First-principles data

Compound; Symmetry; System; measured; Method; Remark; Result
MnCoSiO4; No. 62; -; -; PBE+U; -; "unit cell dimension a 10.37 Å; b-axis lattice constant 6.201 Å; c-axis lattice parameter 4.942 Å"
In6Sn; C2/m; +1.5% biaxial strain in the (001) plane; -; PBEsol; -; "unit cell dimension a 22.85 Å; b-axis lattice constant 5.037 Å; c-axis lattice parameter 3.226 Å; crystallographic density Dx 7.356 g/cm^3; average nearest-neighbor distance ⟨dNN⟩ 3.200 Å; distance from tin to the closest atom in its first coordination shell 3.226 Å"
Li6CoMnN4; I222; +1.5% biaxial strain in the (001) plane; -; WC; doubtful; volume 9 A^3/atom
Ge11Si; No. 8; -; -; MS2; doubtful: the gap is so narrow that the bands may be inverted; directionally averaged hole effective mass (harmonic mean) 0.044 m_0
Sc2Ti2O7; Fd-3m; on the lattice of Yb2Ti2O7; -; MS2; -; directionally averaged hole effective mass (harmonic mean) 1.090 m_0
Zn7SeTe6; No. 166; -; -; PBE; -; volume 23 A^3/atom
SnSO5; No. 62; -; -; HSE06; -; calculated energy gap 2.0 eV
stishovite (SiO2); No. 136; -; optical gap = 8.75 eV (single crystal, 290 K, optical absorption threshold); PBE0; -; calculated minimum vertical band gap 8.226 eV
AlBN2; No. 8; +4.5% [010] uniaxial strain; -; HSE06@PBE; -; calculated energy gap 4.0 eV
ordered Sc0.25Al0.75N; No. 221; +1% [110] uniaxial strain; -; PBE; -; volume 9 A^3/atom
ordered VS0.5Se1.5; -; free-standing 2D crystal, constrained to the W2SSe3 lattice; -; r2SCAN; doubtful; EA 5.2 eV
TiTaNbN3; No. 156; at p = 20 GPa; -; PBEsol; -; DOS within ~0.2 eV of EF 0.382 states/eV per atom
WNbO4; No. 65; biaxially strained by +3% in the (001) plane; -; rev-vdW-DF2; -; "DOS within ~0.2 eV of EF 0.510 states/eV per atom; ΔE vs. the undeformed cell 32.77 meV/atom; mean in-plane stress (negative in compression) 14.98 GPa"
Hf2ZrSiO8; Cm; at 5 GPa; -; PET-OMat-S (machine-learned potential); -; volume 12 A^3/atom
Co3Ni3Cd2N2; Pmmm; +4.5% uniaxial strain along [100]; -; AM05; -; net magnetic moment μ 0.3 Bohr magnetons per atom
AgCu4Al5; No. 12; +2.4% [010] uniaxial strain; -; PBE+D3(BJ); -; volume 14 A^3/atom
GeBi3SbSe7; No. 156; -; -; r²SCAN+rVV10; -; volume 27 A^3/atom
B3As2Sb; No. 156; -1.6% [0001] uniaxial strain; -; HSE06@PBE; -; calculated energy gap 1.3 eV
Fe2PtCo; No. 47; -; -; EAM (force field); -; volume 12 A^3/atom
ordered In0.5Al0.5Te; No. 166; +2.4% [11-20] uniaxial strain; -; PBEsol; -; "DOS within ~0.2 eV of EF 0.267 states/eV per atom; average electron speed at the Fermi level 6.788 10⁵ m/s; ΔE vs. the undeformed cell 2.279 meV/atom; uniaxial stress (+ tensile, − compressive) 1.060 GPa"
CoMoSi4; No. 67; -; -; LDA; doubtful: it includes the strain energy of another functional's geometry; enthalpy of formation -0.3 eV per atom
Pd3Ag3Sn2; No. 25; -; -; LDA; -; volume 16 A^3/atom
Ba2AlTaO6; No. 225; initial space group: Fm-3m; -; LDA; -; enthalpy of formation -3.4 eV per atom
Te4Se5; No. 1; biaxially strained by -1.5% in the (100) plane; -; PBEsol; -; volume 27 A^3/atom
SnSi11; No. 21; biaxially strained by -0.75% in the (001) plane; -; r2SCAN; -; "distance from Sn to its farthest first-shell neighbor 2.833 Å; lattice strain perpendicular to the (001) planes 0.377 %"
HfZr2Ga; No. 225; -; -; PET-OMat-S (machine-learned potential); -; lowest zone-center optical phonon frequency (negative if imaginary) 106.3 cm^-1
Ge5C; No. 156; -; -; LAK; -; enthalpy of formation 0.5 eV per atom
ordered In0.8Al0.2N; No. 166; -; -; PBEsol; doubtful; directionally averaged hole effective mass (harmonic mean) 0.616 m_0
Sr3Hf2ZrO9; No. 123; biaxially strained by +3% in the (001) plane; -; r2SCAN; doubtful; directionally averaged hole effective mass (harmonic mean) 1.328 m_0
GaCoO3; No. 221; -; -; PBEsol; -; net magnetic moment μ 0.3 Bohr magnetons per atom
YIn2N3; No. 164; -; -; r2SCAN; -; static dielectric constant 37
33R-SiC; -; -1% [1-100] uniaxial strain; unstrained SiC (phase not stated): electron mass = 0.6 m_e (mean value); PBE; doubtful: the k-points may have missed a band edge, or a crossing of bands; electron effective mass 0.50 m_0